Computed values

trigonal Cd3Sb2I6 in P-3m1, no. 164, interstitial H atom by r2SCAN+rVV10, against HSE06's band edges → ΔE_form(H_i, q = +1) at the VBM 1.03 eV
PbSnO4 in Pbcn, (110) surface, on: anion by r2SCAN → adsorption energy of atomic hydrogen on a surface anion -2.02 eV
hexagonal GeNb3S6 in P63/mcm, no. 193 by r2SCAN+rVV10 → atomic volume 19.5 Å³ per atom [lab value: volume 19.47 Å³/atom (diffraction)]
Ta2N3 in Cmcm by r2SCAN → atomic volume 12.2 Å³ per atom
hexagonal GaMo3Te3 in P63/m, no. 176 by r2SCAN → atomic volume 24.9 Å³ per atom
SnGe3(SeO3)8 in P21/c by r2SCAN+rVV10 → compression modulus 62 GPa
monoclinic Pd4Ag3Hg in C2/m, no. 12, (110) facet, sites: 1 by RPA, on RPBE's structures → adsorption energy ΔE_ads of O at the random-phase approximation (RPA) level 1.53 eV, OH adsorption energy (RPA) 0.50 eV, atomic oxygen adsorption energy minus OH adsorption energy within the random-phase approximation (RPA) 1.02 eV
hexagonal Ti2CdN in P63/mmc, no. 194 by r2SCAN → total magnetic moment per atom 0.00 μB per atom
orthorhombic TlCl3 in Pnnm, no. 58 by r2SCAN+rVV10 → E_f -0.91 eV per atom [lab value: TlCl3 (CrCl3 type): formation enthalpy -0.816 eV/atom]
orthorhombic K2ZnO2 in Ibam, no. 72 by the study of doping limits (r2SCAN, against HSE06's band edges) → p-type pinning energy relative to the VBM 0.09 eV, n-type pinning energy below the CBM 0.66 eV
monoclinic Ta2NbW5Os in C2/m, no. 12 by r2SCAN → elastic shear modulus 127 GPa, elastic modulus (E) 331 GPa
cubic La3SnN in Pm-3m, no. 221 by PBEsol → E_f -1.06 eV per atom
trigonal Be2SeS in P3m1, no. 156 by HSE06 → total magnetic moment per atom 0.00 μB per atom
monoclinic Ca2La2NiO6(O2) in C2/m, no. 12, nonmagnetic calculation by r2SCAN → crystal density 5.66 g/cc, crystal binding energy relative to isolated atoms 5.67 eV per atom
eta2-CuAl, (11-2) facet by r2SCAN → specific surface energy 1.43 J m-2
orthorhombic CoRu in Pmma, no. 51, (011) facet by RPBE → work function φ 4.63 eV
rhombohedral Rh4Pd3 in R-3m, no. 166, (0001) facet by PBEsol → work function φ 5.14 eV
tetragonal LiRh4In5 in P4/m, no. 83, (100) facet by r2SCAN+rVV10 → work function φ 3.76 eV
triclinic Hg5(SO4)S4 in P1, no. 1, (010) facet by r2SCAN+rVV10 (remark: a learned potential puts a cut that couldn't be used 0.10 J/m² lower; the crystal distorts in a learned potential) → semilocal ionization energy 6.25 eV, semilocal electron affinity χ = E_vac − EC 4.46 eV
monoclinic Nb9Se2S2 in C2/m, no. 12 by r2SCAN → E_f -0.64 eV per atom
tetragonal Sr23O22(O2)2 in P4mm, no. 99 by r2SCAN → E_f -2.77 eV per atom
hexagonal FeNiSb in P-62m, no. 189 by PBEsol → total magnetic moment per atom 0.83 μB per atom [lab value: FeNiSb (C1_b half-Heusler, F-43m): saturation moment per atom 0.787 μB]
orthorhombic Sr2LaAlO5 in Ima2, no. 46 by an estimate of Ce³⁺'s light (PBEsol ΔSCF and a learned potential's force constants, scaled to measurement) → estimated Ce³⁺ 5d–4f photoluminescence (PL) energy 2.54 eV
cubic BaCaAlTaO6 in F-43m, no. 216 by r2SCAN → calculated energy band gap 4.13 eV
orthorhombic Mg3V2O8 in Cmce, no. 64 by r2SCAN+U → elastic shear modulus 71 GPa, elastic modulus (E) 178 GPa
Hg3Se2S in Cc by r2SCAN+rVV10 → particle elongation (Gibbs–Wulff construction) 1.01, Wulff shape flatness 1.05, surface area fraction of the dominant form on the equilibrium crystal shape 30 %, average surface energy γ_avg of the Wulff particle 0.33 J m-2, formation energy at a particle size of 5 nm -0.143 eV per atom, sphericity of the equilibrium crystal shape 0.92
cubic Co3Sc2Si3O12 in Ia-3d, no. 230 by r2SCAN+U (remark: the magnetic order is undecided) → total magnetic moment per atom 0.00 μB per atom
orthorhombic AgCuWS4 in I222, no. 23 by r2SCAN → total magnetic moment per atom 0.00 μB per atom
ThAu2InAl in P4/nmm by r2SCAN → compression modulus 113 GPa
triclinic PbLa3Sb4S12 in P1, no. 1, (10-1) facet by r2SCAN+rVV10 → specific surface energy 0.31 J m-2
trigonal NiPt3Al6 in P3m1, no. 156 by r2SCAN → atomic volume 15.4 Å³ per atom
Ta2GaC MAX phase in P63/mmc by r2SCAN → crystal density 13.00 g/cc, energy above the convex hull of competing phases -11 meV per atom, crystal binding energy relative to isolated atoms 7.17 eV per atom, D(EF) 0.38 per eV per atom [lab value: density 13.05 g/cm³ (theoretical density from lattice parameters)]